1. ordered Ga0.8Al0.2Sb in Imm2, #44, (100) slab, 4.4 Å film: PBE computed E_g 1.01 eV [measured: Ga0.8Al0.2Sb (alloy, F-43m): band gap 0.94 eV (300 K, cast ingot, p-type 8.6e17 to 2.8e18 cm-3, optical)]
2. ordered InSe0.75S0.25 in C2/m, #12: HSE06@PBE computed E_g 1.18 eV
3. ordered PbS0.8Se0.2 in I4/mmm, #139, (100) slab, 8.3 Å film: RPBE computed E_g 1.17 eV
4. monoclinic zirconium oxide: HSEsol computed E_g 5.13 eV [measured: band gap 5.5 eV]